{"formula": "TaNbWRu", "sg": "P4mm", "xc": "WC", "formation energy [eV per atom]": -0.23}
{"formula": "BeHgS2", "sg": "R3m", "xc": "PBEsol", "formation energy [eV per atom]": -0.49}
{"formula": "MgZnSe2", "sg": "P3m1", "xc": "r2SCAN", "lattice constant a [Å]": 4.100, "lattice constant c [Å]": 6.722, "density [g/cm³]": 4.201, "mean distance to the nearest neighbour [Å]": 2.485, "shortest distance from Zn to its first shell of neighbours [Å]": 2.457, "longest distance from Zn to its first shell of neighbours [Å]": 2.496}
{"formula": "MnNiCu₂", "sg": "I-4m2", "xc": "r2SCAN", "net magnetic moment [μB per atom]": 1.09}
{"formula": "BaSr₃Ni₄Si₄", "sg": "I4mm", "case": "at 2 GPa", "xc": "r2SCAN", "lattice constant a [Å]": 5.642, "lattice constant c [Å]": 17.24, "density [g/cm³]": 4.523, "mean distance to the nearest neighbour [Å]": 2.577, "shortest distance from Ba to its first shell of neighbours [Å]": 3.297, "longest distance from Ba to its first shell of neighbours [Å]": 3.995}
{"formula": "ReNiPdSe₆", "sg": "P312", "case": "lattice fixed to that of MnNiPdSe₆", "xc": "r²SCAN+rVV10", "density of states within about 0.2 eV of the Fermi level [states/eV per atom]": 0.779}
{"formula": "InAl₃B₂P₆", "sg": "P3m1", "xc": "PET-OMat-S (machine-learned potential)", "formation energy [eV per atom]": -0.21}
{"formula": "Ga₂Al₃N₅", "sg": "R3m", "case": "biaxial ε∥ = -1.2%, (0001) plane", "xc": "HSE06", "computed band gap [eV]": 4.24, "observed": "Al0.6Ga0.4N (alloy, wurtzite, P63mc): band gap = 4.72 eV (film, 295 K, optical transmission)"}
{"formula": "Hf₄AlAsN₂", "sg": "P-6m2", "xc": "PBEsol", "remark": "without LO-TO splitting", "highest zone-center phonon frequency [cm⁻¹]": 516}
{"formula": "AuInTe2", "sg": "R3m", "xc": "LAK", "remark": "doubtful: it includes the strain energy of another functional's geometry", "formation energy [eV per atom]": -0.35}
{"formula": "W2SiP", "sg": "P4mm", "xc": "PBEsol", "lowest optical phonon at the zone centre (negative if imaginary) [cm⁻¹]": 156.2}
{"formula": "CuInSe₂", "sg": "P3m1", "xc": "r2SCAN", "volume [Å³ per atom]": 24.6, "observed": "CuInSe2 (I-42d): volume = 24.30 Å³/atom (293 K, diffraction)"}
{"formula": "Cs₂CaMgAs₂", "sg": "P-4m2", "xc": "r2SCAN", "mean electron effective mass [electron masses]": 0.23}
{"formula": "CoAlSi", "sg": "P2₁/m", "xc": "r2SCAN", "remark": "without LO-TO splitting", "highest zone-center phonon frequency [cm⁻¹]": 460}
{"formula": "W5Ti3", "sg": "P-4m2", "xc": "HSE06", "formation energy [eV per atom]": 0.10}
{"formula": "Sb₃GaP₄", "sg": "P3m1", "xc": "r2SCAN", "density [g/cm³]": 3.733, "mean distance to the nearest neighbour [Å]": 2.509, "lattice constant a [Å]": 3.769, "lattice constant c [Å]": 20.20, "mean distance from the Sb site to its 4 nearest neighbours [Å]": 2.885}